{"formula": "TiTa2Nb2N5", "sg": "R-3m", "xc": "vdW-DF-cx", "formation energy per atom [eV/atom]": -1.5}
{"formula": "ordered Ge0.125Si0.875", "sg": "Pm", "case": "under uniaxial strain of -2.4% in the [001] direction", "xc": "PBEsol", "remark": "doubtful: the gap is so narrow that the bands may be crossed or inverted", "calculated minimum vertical band gap [eV]": 0.121}
{"formula": "ordered Sc0.5In0.5N", "sg": "P-4m2", "xc": "revPBE", "remark": "without LO-TO splitting", "ω_max(Γ) [cm-1]": 561}
{"formula": "Fe3Pt2Ni", "sg": "P4/mmm", "xc": "PBEsol", "remark": "not the ground state", "formation energy per atom [eV/atom]": 0.0}
{"formula": "Zr2Al3C4", "sg": "P63/mmc", "case": "under uniaxial strain of -2% in the [11-20] direction", "xc": "PBE", "atomic volume [Å³/atom]": 12}
{"formula": "ordered CdS0.75Se0.25", "sg": "P3m1", "xc": "Stillinger-Weber (force field)", "bulk modulus B [GPa]": 59}
{"formula": "Sc4AlN5", "sg": "C2/m", "xc": "PBE", "remark": "doubtful: the gap is so narrow that the bands may be inverted", "hole effective mass (harmonic mean over directions) [m_e]": 0.391}
{"formula": "CoInO3", "sg": "R32", "case": "at 4 GPa", "xc": "PBEsol", "atomic volume [Å³/atom]": 10}
{"formula": "IrBi3", "sg": "Im-3", "xc": "r²SCAN", "ρ [g/cm3]": 11.83, "average nearest-neighbor distance [Å]": 2.728, "unit-cell parameter a [Å]": 9.726, "average Bi-site bond length (4 nearest neighbors) [Å]": 2.921}
{"formula": "TlGaSTe", "sg": "Fmmm", "xc": "PBEsol", "atomic volume [Å³/atom]": 25}
{"formula": "HfTiC", "sg": "R3m", "case": "+1.5% biaxial strain in the (10-10) plane", "xc": "PBEsol", "perpendicular strain ε⊥ along the (10-10) normal [%]": -0.763}
{"formula": "LaLuO3", "sg": "P3m1", "xc": "PBEsol", "static dielectric constant ε0": 21, "lab value": "LaLuO3 (perovskite, Pnma): static permittivity = 22 (single crystal)"}
{"formula": "SnSiS", "sg": "P4/nmm", "case": "6 GPa", "xc": "PBEsol", "unit-cell parameter a [Å]": 3.461, "c [Å]": 9.173, "ρ [g/cm3]": 5.405, "average nearest-neighbor distance [Å]": 2.592, "average Sn-site bond length (9 nearest neighbors) [Å]": 2.874}
{"formula": "La2RuAlO6", "sg": "C2/m", "xc": "MACE-MPA-0 (machine-learned potential)", "atomic volume [Å³/atom]": 12}
{"formula": "ordered Ga0.5Al1.5O3", "sg": "Cm", "xc": "PBEsol", "unit-cell parameter a [Å]": 11.91, "b-axis lattice constant [Å]": 2.942, "c [Å]": 5.686, "ρ [g/cm3]": 4.238, "average nearest-neighbor distance [Å]": 1.818, "conventional unit cell angle β [°]": 104.1}
{"formula": "Pt3ZnO6", "sg": "Cmmm", "case": "+1.5% [100] uniaxial strain, lateral dimensions fixed", "xc": "HSE06@PBE", "calculated minimum vertical band gap [eV]": 1.293}
{"formula": "GeSi5", "sg": "P3m1", "case": "4 GPa", "xc": "PET-MAD-S 1.6 (machine-learned potential)", "lowest zone-center optical phonon frequency (negative if imaginary) [cm-1]": 57.39}
{"formula": "γ-TiCu", "sg": "P4/nmm", "case": "at 20 GPa", "xc": "PBEsol", "relative volume variation [%]": -10.35}
{"formula": "Fe3Co2Pt", "sg": "P4/mmm", "case": "-0.75% biaxial strain in the (001) plane", "xc": "PBEsol", "unit-cell parameter a [Å]": 3.740, "c [Å]": 10.08, "ρ [g/cm3]": 11.32, "average nearest-neighbor distance [Å]": 2.485, "minimum first-shell distance around Co [Å]": 2.415, "distance from cobalt to the furthest atom in its first coordination sphere [Å]": 2.645}
{"formula": "BaSrP4O12", "sg": "P2/m", "case": "[100], [010] shear strain component = +1.5%", "xc": "HSE06@PBE", "calculated bandgap [eV]": 7.0}
{"formula": "SiAl", "sg": "Cmmm", "case": "on the lattice of GeAl", "xc": "PBEsol", "D(E) averaged from about 0.2 eV below to about 0.2 eV above EF [states/eV per atom]": 0.468, "average electron speed at the Fermi level [10⁵ m/s]": 13.46}
{"formula": "SnSiO4", "sg": "Pmma", "xc": "SevenNet-l3i5 (machine-learned potential)", "atomic volume [Å³/atom]": 23}
{"formula": "Mg2HfPbO6", "sg": "Amm2", "xc": "LDA", "calculated bandgap [eV]": 1.0}
{"formula": "GeSc2S4", "sg": "I-4m2", "xc": "LDA", "formation energy per atom [eV/atom]": -1.6}
{"formula": "Y4Pd4AlBi", "sg": "P4/m", "xc": "PBE", "formation energy per atom [eV/atom]": -0.9}
{"formula": "AgO4I", "sg": "I-42m", "xc": "PBE+D3(BJ)", "remark": "doubtful", "bulk modulus B [GPa]": 34}
{"formula": "ScNbO4", "sg": "Cmmm", "case": "(010)-plane biaxial strain: -2.4%", "xc": "PBE", "unit-cell parameter a [Å]": 6.533, "b-axis lattice constant [Å]": 6.985, "c [Å]": 3.054, "ρ [g/cm3]": 4.811, "average nearest-neighbor distance [Å]": 1.972, "minimum first-shell distance around Nb [Å]": 1.927}
{"formula": "RuPdNiSi6", "sg": "I4mm", "xc": "PBEsol", "remark": "doubtful: it includes the strain energy of another functional's geometry", "formation energy per atom [eV/atom]": -0.4}
{"formula": "InGaAl2AsSb3", "sg": "Pm", "case": "under uniaxial strain of -1% in the [010] direction", "xc": "PBEsol", "strain energy Es [meV per atom]": 0.705, "uniaxial stress (+ tensile, − compressive) [GPa]": -0.757}
{"formula": "hollandite-type KRu4O8", "case": "under uniaxial strain of -0.5% in the [001] direction", "xc": "PBE", "unit-cell parameter a [Å]": 9.959, "c [Å]": 3.149, "ρ [g/cm3]": 6.076, "average nearest-neighbor distance [Å]": 2.042, "minimum first-shell distance around Ru [Å]": 1.935, "distance from ruthenium to the furthest atom in its first coordination sphere [Å]": 2.057, "lab value": "unstrained KRu4O8 (I4/m): a = 9.866, c = 3.131 Å (diffraction)"}
{"formula": "Zr3Mo3GaSn", "sg": "R3", "case": "under uniaxial strain of +1.5% in the [1-100] direction", "xc": "MACE-MPA-0 (machine-learned potential)", "atomic volume [Å³/atom]": 19}
{"formula": "NbVO5", "sg": "Cm", "case": "+1.6% biaxial strain in (001), no Poisson relaxation", "xc": "PBEsol", "average nearest-neighbor distance [Å]": 1.780, "minimum first-shell distance around Nb [Å]": 1.788, "distance from niobium to the furthest atom in its first coordination sphere [Å]": 2.194}